{"compound": "Mg3SeTe2", "space_group": "Immm", "method": "GGA-PBEsol", "remark": "doubtful", "effective mass of electrons [mₑ]": 0.23}
{"compound": "WMoTe4", "space_group": "P-6m2", "system": "-1% biaxial strain in the (0001) plane", "method": "HSE06@PBE", "calculated min. direct gap [eV]": 1.558}
{"compound": "corundum-type In2O3", "method": "GGA-PBEsol", "remark": "doubtful", "mh* (harmonic average over directions) [mₑ]": 1.624}
{"compound": "SnBi2S2Te2", "space_group": "I-4m2", "method": "revPBE", "remark": "doubtful: it includes the strain energy of another functional's geometry", "ΔHf [eV atom⁻¹]": -0.1}
{"compound": "ReSSe", "space_group": "P-6m2", "method": "optB88-vdW", "frequency of the lowest Γ-point optical mode (negative values denote imaginary frequencies) [1/cm]": 27.91}
{"compound": "Pb2SnRuO6", "space_group": "P4/mmm", "method": "GGA-PBEsol", "volume [A^3/atom]": 13}
{"compound": "Ag3Cu3Sn2", "space_group": "Amm2", "method": "GGA-PBE", "DOS near EF (about ±0.2 eV) [states/eV per atom]": 0.298}
{"compound": "SnGeS4", "system": "sheet", "method": "LDA", "E_vac − E_CBM [eV]": 6.1}
{"compound": "Sr2ZrRuO6", "space_group": "C2/m", "method": "SevenNet-0 (machine-learned potential)", "remark": "without LO-TO splitting", "top zone-centre optical mode [1/cm]": 743}
{"compound": "FeCoPt", "space_group": "I4mm", "method": "GGA-PBE", "remark": "doubtful", "c-axis length [angstrom]": 10.42}
{"compound": "FeNi", "space_group": "R-3m", "experiment": "FeNi (alloy, Fm-3m): saturation moment per atom 1.64 μB (magnetic induction)", "method": "BLYP", "net magnetic moment μ [Bohr magnetons per atom]": 1.6}
{"compound": "Pt4Ni4Ge3Si5", "space_group": "Pm", "system": "uniaxially strained by +3.6% along [010]", "method": "GGA-PBEsol", "DOS near EF (about ±0.4 eV) [states/eV per atom]": 0.285, "energy difference ΔE with respect to the unstrained lattice [meV atom⁻¹]": 6.043, "longitudinal stress in uniaxial tension (+) or compression (−) [GPa]": 4.038}
{"compound": "CoRhO3", "space_group": "Cmcm", "method": "PBE+U", "volume [A^3/atom]": 11}
{"compound": "TiBiFe2O6", "space_group": "R3", "system": "uniaxially strained by -2.25% along [0001]", "method": "GGA-PBEsol", "remark": "not the ground state", "DOS near EF (about ±0.2 eV) [states/eV per atom]": 0.579, "spin polarisation of the electronic states near the Fermi level [%]": -98.23, "maximum spin magnetic moment on a single atom [Bohr magnetons]": 3.785, "energy difference ΔE with respect to the unstrained lattice [meV atom⁻¹]": 2.286, "longitudinal stress in uniaxial tension (+) or compression (−) [GPa]": -2.679}
{"compound": "Y3Ir2Ga2Sb2", "space_group": "C2/m", "method": "SevenNet-0 (machine-learned potential)", "shear modulus (VRH average) [GPa]": 21.95, "Young's modulus (Voigt–Reuss–Hill average) [GPa]": 60.47, "Poisson's ratio (Voigt–Reuss–Hill average)": 0.377, "longitudinal sound velocity vl (polycrystalline) [km s⁻¹]": 3.539, "transverse acoustic velocity vT in polycrystalline form [km s⁻¹]": 1.570, "ΘD (elastic) [K]": 189.9}
{"compound": "MoSSe", "space_group": "P3m1", "experiment": "MoSSe (P3m1): optical gap 1.78 eV (film, 1 layer, 0 K, photoluminescence of the neutral exciton)", "method": "GFN1-xTB (tight binding)", "remark": "doubtful: it relaxed to a cell whose proportions differ from the given one's by over 8%", "calculated band gap [eV]": 0.5}
{"compound": "Ge2Sb2S5", "space_group": "Cm", "method": "PET-OMAD-S (machine-learned potential)", "volume [A^3/atom]": 22}
{"compound": "CuAlSSe", "space_group": "R3m", "method": "LDA", "remark": "doubtful: the gap is so narrow that the bands may be inverted", "effective mass of electrons [mₑ]": 0.15}
{"compound": "In2Al3BN6", "space_group": "P3m1", "method": "GGA-PBE", "volume [A^3/atom]": 12}
{"compound": "Mo2Ni", "space_group": "Fm-3m", "system": "at 3 GPa", "method": "PET-OMat-S (machine-learned potential)", "volume [A^3/atom]": 16}
{"compound": "β-Ge3N4", "space_group": "P63/m", "system": "+2% biaxial strain in the (0001) plane, other dimensions held", "method": "r2SCAN+D3(BJ)", "effective mass of electrons [mₑ]": 0.23}
{"compound": "ordered Ga0.5Al0.5P", "space_group": "P-4m2", "system": "uniaxially strained by -0.8% along [100]", "method": "GGA-PBE", "static dielectric constant": 12}
{"compound": "rutile TiO2", "space_group": "P42/mnm", "experiment": "volume 10.40 Å³/atom (diffraction)", "method": "rSCAN", "volume [A^3/atom]": 10}
{"compound": "CrCl3", "space_group": "P3212", "experiment": "CrCl3 (monoclinic layered, C2/m): optical gap 3.1 eV (optical transmission)", "method": "r2SCAN+rVV10", "calculated band gap [eV]": 2.5}